Computed values

rock-salt silver(I) bromide, under 8 GPa pressure by DFT-PBEsol -> ν (Hill average) 0.435; vs measured: AgBr (rock salt, Fm-3m) at ambient pressure: Poisson's ratio = 0.399 (single crystal, 300 K, Hill average of measured single-crystal constants, ultrasonic pulse)
rock-salt calcium monoselenide by DFT-PBEsol -> ν (Hill average) 0.227, aggregate compressional wave velocity V_P 5.022 km/s, transverse acoustic velocity v_T in polycrystalline form 2.984 km/s, Debye temperature derived from elastic moduli 335.3 K
B2 AlIr by RPBE -> ν (Hill average) 0.322, aggregate compressional wave velocity V_P 5.164 km/s, transverse acoustic velocity v_T in polycrystalline form 2.647 km/s, Debye temperature derived from elastic moduli 367.3 K
antiperovskite Ti3InC (Pm-3m) by DFT (LDA) -> ν (Hill average) 0.252, aggregate compressional wave velocity V_P 7.028 km/s, transverse acoustic velocity v_T in polycrystalline form 4.049 km/s, Debye temperature derived from elastic moduli 550.2 K
NaCl-type yttrium monosulphide by PET-OMAD-S (machine-learned potential) -> ν (Hill average) 0.315, aggregate compressional wave velocity V_P 5.518 km/s, transverse acoustic velocity v_T in polycrystalline form 2.870 km/s, Debye temperature derived from elastic moduli 350.5 K; vs measured: Poisson's ratio = 0.284 (single crystal, isotropic average of ultrasonic single-crystal elastic constants), longitudinal speed of sound = 5794 m/s (NaCl type, polycrystal), transverse speed of sound = 3181 m/s (NaCl type, polycrystal), Debye temperature = 370 K (from elastic constants, calculated from measured sound velocities, sound velocity)
3C-gallium(III) phosphide by PET-OMAD-S (machine-learned potential) -> ν (Hill average) 0.259, aggregate compressional wave velocity V_P 5.771 km/s, transverse acoustic velocity v_T in polycrystalline form 3.291 km/s, Debye temperature derived from elastic moduli 400.4 K; vs measured: Poisson's ratio = 0.31 (single crystal), longitudinal speed of sound = 6.32 km/s (298 K), transverse speed of sound = 3.75 km/s, Debye temperature = 446 K (sphalerite)
rock-salt barium monotelluride by rev-vdW-DF2 -> ν (Hill average) 0.257, aggregate compressional wave velocity V_P 3.271 km/s, transverse acoustic velocity v_T in polycrystalline form 1.872 km/s, Debye temperature derived from elastic moduli 175.9 K
rock-salt magnesia by DFT-PBEsol -> ν (Hill average) 0.187, aggregate compressional wave velocity V_P 9.608 km/s, transverse acoustic velocity v_T in polycrystalline form 5.963 km/s, Debye temperature derived from elastic moduli 929.8 K; vs measured: Poisson's ratio = 0.175 (cubic, 293 K, polycrystal average from single-crystal data), longitudinal speed of sound = 9.707 km/s (rock salt, 300 K, Hill average from single-crystal constants, ultrasonic pulse), transverse speed of sound = 6.05 km/s (Voigt-Reuss-Hill average of measured elastic constants), Debye temperature = 950 K (from elastic constants, approximate value)
zinc-blende aluminium antimonide, shear strain of +1.8% between the [001] and [110] directions by DFT-PBEsol -> ν (Hill average) 0.270, aggregate compressional wave velocity V_P 4.675 km/s, transverse acoustic velocity v_T in polycrystalline form 2.625 km/s, Debye temperature derived from elastic moduli 282.5 K; vs measured: unstrained AlSb (F-43m): Poisson's ratio = 0.268 (isotropic average of measured elastic constants), longitudinal speed of sound = 4.91 km/s, transverse speed of sound = 2.84 km/s, Debye temperature = 292 K (referred to 0 K)
Mg2Pb (Fm-3m) by DFT-PBEsol -> ν (Hill average) 0.247, aggregate compressional wave velocity V_P 3.640 km/s, transverse acoustic velocity v_T in polycrystalline form 2.108 km/s, Debye temperature derived from elastic moduli 233.6 K; vs measured: Poisson's ratio = 0.21, Debye temperature = 274 K
antifluorite disodium selenide, under 0.5 GPa pressure by DFT-PBEsol -> ν (Hill average) 0.265, aggregate compressional wave velocity V_P 4.207 km/s, transverse acoustic velocity v_T in polycrystalline form 2.378 km/s, Debye temperature derived from elastic moduli 268.4 K
B1 calcium sulphide, -1.2% [001] uniaxial strain by DFT-PBEsol -> ν (Hill average) 0.226, aggregate compressional wave velocity V_P 6.691 km/s, transverse acoustic velocity v_T in polycrystalline form 3.981 km/s, Debye temperature derived from elastic moduli 467.4 K
rock-salt barium monoxide, under 1.5 GPa pressure by DFT-PBEsol -> ν (Hill average) 0.302, aggregate compressional wave velocity V_P 4.670 km/s, transverse acoustic velocity v_T in polycrystalline form 2.489 km/s, Debye temperature derived from elastic moduli 303.5 K; vs measured: BaO (rock salt, Fm-3m) at ambient pressure: Poisson's ratio = 0.297 (298 K, adiabatic, Hill average of single-crystal constants, ultrasonic pulse), longitudinal speed of sound = 4.528 km/s (296 K, adiabatic, Hill average of single-crystal constants, ultrasonic pulse), transverse speed of sound = 2.476 km/s (296 K, adiabatic, Hill average of single-crystal constants, ultrasonic pulse), Debye temperature = 296.4 K (280 K, from elastic constants, Hill average of single-crystal constants)
niningerite (magnesium sulphide) by PET-OMAD-S (machine-learned potential) -> ν (Hill average) 0.197, aggregate compressional wave velocity V_P 7.296 km/s, transverse acoustic velocity v_T in polycrystalline form 4.482 km/s, Debye temperature derived from elastic moduli 568.8 K
orthorhombic AgMo3 (Cmmm) by DFT (r2SCAN) -> ν (Hill average) 0.369, aggregate compressional wave velocity V_P 5.312 km/s, transverse acoustic velocity v_T in polycrystalline form 2.419 km/s, Debye temperature derived from elastic moduli 322.1 K
rhombohedral AgLi (R-3m) by PET-OMAD-S (machine-learned potential) -> ν (Hill average) 0.363, aggregate compressional wave velocity V_P 3.254 km/s, transverse acoustic velocity v_T in polycrystalline form 1.510 km/s, Debye temperature derived from elastic moduli 205.3 K